- Cd2 S3 Zn1 (space group Cmc21, no. 36): DFT-HSE06 computed smallest valence-to-conduction band separation at the same k-point 2.50 eV
- Ag2 Ge1 S3 (space group Cc, no. 9): DFT-HSE06 computed smallest valence-to-conduction band separation at the same k-point 2.13 eV, computed electronic band gap E_g with SOC included 2.02 eV; vs expt.: Ag2 Ge1 S3 (Cmc21): smallest direct gap = 2.13 eV (powder, UV-vis diffuse reflectance), band gap = 1.98 eV (optical absorption edge)
- Cs1 S3 Sn1 (space group P-1, no. 2): DFT-HSE06 computed smallest valence-to-conduction band separation at the same k-point 2.75 eV; vs expt.: band gap = 2.44 eV (triclinic)
- As1 Cl2 F1 (space group Pnma, no. 62): DFT-HSE06 computed smallest valence-to-conduction band separation at the same k-point 5.48 eV
- NaCl-type SrTe: DFT-HSE06 computed smallest valence-to-conduction band separation at the same k-point 3.29 eV, computed electronic band gap E_g with SOC included 2.18 eV, crystal density 4.75 g/cm^3, ΔE vs. competing phases -319 meV/atom; vs expt.: smallest direct gap = 3.6 eV (optical spectroscopy), density = 4.83 g/cm³ (rock-salt)
- Ba2CuUO6 (space group I4/m): DFT-HSE06 computed smallest valence-to-conduction band separation at the same k-point 3.16 eV
- Ag1 Cs1 O8 Se2 (space group C2/m, no. 12): DFT-HSE06 computed smallest valence-to-conduction band separation at the same k-point 2.18 eV
- Ba3 In4 O9 (space group R32, no. 155): DFT-HSE06 computed smallest valence-to-conduction band separation at the same k-point 3.15 eV